First-principles data

| compound | space group | functional | remark | volume [Å³/atom] | measured |
|---|---|---|---|---|---|
| tetragonal Ca$_{6}$AuAg | I4/mmm | PET-OMAD-S (machine-learned potential) | - | 31.7 | - |
| triclinic WReTe$_{4}$ | P$\bar{1}$ | r2SCAN+D3(BJ) | - | 25.9 | - |
| monoclinic AgNbO$_{3}$ (silver metaniobate) | P2$_{1}$/c | SevenNet-0 (machine-learned potential) | - | 12.8 | AgNbO3 (Pbcm): volume = 12.15 Å³/atom (292 K, diffraction) |
| tetragonal MgTiNi | P4/nmm | PBEsol | - | 15.4 | - |
| CaCo2N2 | I4/mcm | HSE06 | - | 13.6 | - |
| TaTe3 | P21/m | LDA | - | 26.1 | - |
| Y2GeCl2 | R-3m | vdW-DF2 | - | 28.1 | - |
| orthorhombic Lu$_{12}$AsPS$_{8}$ | Amm2 | HSE06 | - | 20.6 | - |
| rhombohedral Co$_{3}$Zn | R$\bar{3}$m | r²SCAN | - | 11.4 | - |
| monoclinic Y$_{3}$Ga$_{2}$Ge$_{2}$ | C2/m | HSE06 | - | 22.2 | - |
| monoclinic Ca$_{2}$ZnNSb | P2$_{1}$/m | WC | - | 21.4 | - |
| Y2SiS | I41/amd | PBEsol | - | 22.2 | - |
| monoclinic ordered Hf$_{0.5}$Ti$_{0.5}$NbCoSi$_{2}$ | Cm | PET-OMat-S (machine-learned potential) | - | 14.5 | - |
| BeIn2SiN4 | I-42m | HSE06 | - | 11.6 | - |
| monoclinic ordered HfS$_{0.2}$Se$_{1.8}$ | Cm | PET-MAD-S 1.6+D3(BJ) (machine-learned potential) | - | 24.9 | - |
| orthorhombic ordered Mg$_{0.5}$Hg$_{0.5}$SiAs$_{2}$ | Ama2 | N12 | - | 23.5 | - |
| rhombohedral PtNi$_{2}$Sn$_{4}$ | R$\bar{3}$m | PBEsol | - | 18.9 | - |
| monoclinic Mg$_{2}$Zr$_{6}$Co$_{3}$Ru$_{5}$ | Pm | PBEsol | - | 15.8 | - |
| hexagonal Y$_{3}$Ir$_{2}$AgIn$_{3}$ | P$\bar{6}$2m | r²SCAN | - | 21.8 | - |
| CsMnBr3 | P63/mmc | HSE06 | not the ground state | 34.6 | volume = 32.76 Å³/atom (diffraction) |
| orthorhombic ordered Mg$_{0.5}$Zn$_{0.5}$Te | Fdd2 | PBEsol | - | 30.6 | - |
| tetragonal ScAgTe$_{2}$ | P$\bar{4}$2$_{1}$m | PET-OMat-S+D3(BJ) (machine-learned potential) | - | 25.3 | - |
| tetragonal GeScGaTe$_{4}$ | I$\bar{4}$ | HSE06 | - | 35.6 | - |
| tetragonal CaTaGe | P4/nmm | PET-OMat-S (machine-learned potential) | - | 22.4 | - |
| rhombohedral ZrS$_{2}$ (zirconium disulphide) | R$\bar{3}$m | vdW-DF3-opt1 | - | 22.7 | - |
| orthorhombic TaNb$_{2}$Si$_{6}$ | C222 | PET-OMAD-S (machine-learned potential) | - | 14.4 | - |
| orthorhombic LaRh$_{2}$Zn$_{5}$ | Immm | PET-MAD-S 1.6 (machine-learned potential) | - | 17.6 | - |
| Zr2PtPdGa2 | Amm2 | PBEsol | - | 16.7 | - |
| Pb2TeO5 | C2/m | r²SCAN | - | 17.6 | Pb2TeO5 (Cc): volume = 14.62 Å³/atom (diffraction) |
| trigonal In$_{2}$CuAu$_{3}$Sn$_{3}$ | P3m1 | PBEsol | - | 22.5 | - |
| tetragonal BaZnTiSe$_{4}$ | P4/nbm | PET-OMat-S (machine-learned potential) | - | 30.5 | - |
| Y4NiPd3As4 | Pm | SevenNet-l3i5 (machine-learned potential) | - | 19.1 | - |